Computed values

Q: What does r2SCAN give for the Ti₆Ir₇Ga₁₆ (211) surface (Fm3̄m)?
A: The surface energy σ is 1.45 J m-2.

Q: What does r²SCAN+rVV10 give for Ti₄Zn₃Al (Pmmm)?
A: The elongation ratio of the Wulff shape is 1.12, the ECS flatness is 1.007, the weighted surface energy of the Wulff shape is 2.11 J m-2, the formation energy of a 5-nanometer particle is -0.053 eV per atom and the sphericity (Wulff construction) is 0.94.

Task: estimate the r2SCAN result for the (010) surface of ZnBe2Te3 (Cc).
Answer: surface energy σ 0.38 J m-2

As measured, GaAlO3 (alloy, R-3c) has a band gap of 6.45 eV (film, XPS energy-loss onset).
Task: estimate the DD-r²SCANH with spin-orbit coupling result for monoclinic GaAlO₃ (C2/m).
Answer: calculated VBM–CBM gap 6.83 eV

Task: estimate the HSE06 result for LiScS₂ (R3̄m).
Answer: calculated VBM–CBM gap 2.52 eV

Q: What does r2SCAN give for PtZr₃₂Te₃₁ (Cm) (spin-unpolarized)?
A: The ρ is 7.44 g/cm^3, the atomization energy per atom is 5.02 eV per atom and the electronic DOS g(EF) is 0.415 per eV per atom.

Q: What does r2SCAN give for sodium zirconate (C2/m) (spin-unpolarized)?
A: The calculated VBM–CBM gap is 5.03 eV.

Task: estimate the r2SCAN result for YIrGa (Pnma).
Answer: calculated VBM–CBM gap 0.00 eV

Q: What does r2SCAN give for MgPdAl (Pnma)?
A: The volume per atom is 16.6 Å3/atom.

Q: What does r²SCAN+rVV10 give for Sc4C2I5 (C2/m)?
A: The ρ is 4.96 g/cm^3, the formation energy with respect to competing phases is 60 meV/atom, the atomization energy per atom is 4.72 eV per atom and the electronic DOS g(EF) is 0.11 per eV per atom.

Q: What does r2SCAN give for the Sc₅As₄Se (105) surface (Immm)?
A: The surface energy σ is 0.70 J m-2.

Task: estimate the r2SCAN result for Y3ScO (Pm-3m).
Answer: bulk modulus B0 66 GPa

Q: What does r²SCAN+rVV10 give for La₆Rh₃Te (P2₁/m)?
A: The ρ is 7.01 g/cm^3, the formation energy with respect to competing phases is 32 meV/atom, the atomization energy per atom is 5.39 eV per atom and the electronic DOS g(EF) is 0.66 per eV per atom.

Q: What does an estimate of Ce³⁺'s light (r²SCAN+U ΔSCF and a learned potential's force constants) give for paralstonite barium calcium carbonate?
A: The predicted Stokes shift ΔS of the Ce³⁺ activator is 0.32 eV and the estimated PL linewidth of each Ce(III) doublet component at T = 300 K is 229 meV.

Task: estimate the r²SCAN+rVV10 result for AsSeS5 (P1).
Answer: magnetization M 0.00 Bohr magnetons per atom

Task: estimate the r2SCAN result for the UNiGa₅ (113) surface (P4/mmm).
Answer: work function φ 3.94 eV

Task: estimate the HSE06 result for CaCu₂O₄ (I4₁/a).
Answer: HSE06 minimum same-k energy spacing from the lowest conduction band to the next near the conduction band minimum (up to 5 eV) 0.80 eV

Q: What does r²SCAN+rVV10 give for the KBa₄Sb₃O (310) surface (I4/mcm) (remark: may be polar)?
A: The surface energy σ is 0.64 J m-2.

Q: What does r²SCAN+rVV10 give for NaHfSb₂ (R3̄m)?
A: The formation enthalpy is -0.47 eV per atom.

Q: What does r2SCAN give for NaHf₂N₃ (P3̄m1)?
A: The volume per atom is 12.6 Å3/atom.

As measured, MgNb2O6 (Pbcn) has an optical gap of 4.2 eV (single crystal, 15 K, optical absorption edge).
Task: estimate the r²SCAN+rVV10 result for MgNb2O6 (P42/mnm) (no spin).
Answer: calculated minimum direct energy gap 2.68 eV

Q: What does r2SCAN give for AlCrO₃ (R3̄)?
A: The bulk modulus B0 is 245 GPa.

Q: What does r²SCAN+rVV10 give for the Sn₁₅GeH₆₄ (011̄) surface (P1)?
A: The surface energy σ is 0.09 J m-2.

Task: estimate the r2SCAN result for a neutral missing nickel atom in Zr₂Ni₂Si₃ (Cmcm).
Answer: net moment change per monovacancy (ΔM_vac) 0.00 Bohr magnetons